First-principles data

| formula | symmetry | system | functional | volume [Å³/atom] | lab value |
|---|---|---|---|---|---|
| ordered In0.5Ga0.5P0.5Sb0.5 | R3m | uniaxial [0001] strain of +2.25% | GGA-PBEsol | 27.3 | - |
| SiTi | I-4m2 | - | GGA-PBE | 16.0 | - |
| Na3ScF2Cl4 | I4/mmm | - | GGA-PBE | 30.6 | - |
| ordered Sc0.4In0.2Al0.4N | R-3m | uniaxial [0001] strain of +2% | MACE-MPA-0 (machine-learned potential) | 10.8 | - |
| LaPd2Sb2 | P4/nmm | - | r²SCAN | 23.0 | - |
| TiTa3Co8 | P-4m2 | biaxially strained by -2% in the (001) plane | EAM (force field) | 12.8 | - |
| ordered Cd0.5Zn0.5Se | R3m | - | PET-MAD-S 1.6+D3(BJ) (machine-learned potential) | 25.2 | - |
| ScGe | Cmcm | biaxially strained by -1% in the (100) plane | MACE-MPA-0 (machine-learned potential) | 19.0 | - |
| Ga4SiO8 | C2/m | under an applied pressure of 1.5 GPa | GGA-PBEsol | 10.5 | - |
| Al2Cu | P-3m1 | +3% biaxial strain in the (11-20) plane | GGA-PBEsol | 14.8 | unstrained Al2Cu (I4/mcm): volume = 14.96 Å³/atom (diffraction) |
| Ca6O4SeS | P-3m1 | - | GGA-PBEsol | 16.5 | - |
| YNbSi2 | Pmn21 | - | GGA-PBE | 18.2 | - |